Calculated properties

At the PBEsol level, monoclinic MgGa2S4 (magnesium gallium sulfide) in C2/c shows an electronic dielectric constant of 5.85.
At the HSE06 level, orthorhombic NdScO3 (neodymium scandium oxide) in Pnma (remark: 4f levels left out) shows a calculated bandgap of 6.17 eV. In the lab, NdScO3 (Pnma) shows a band gap of 5.52 eV (film, ellipsometry).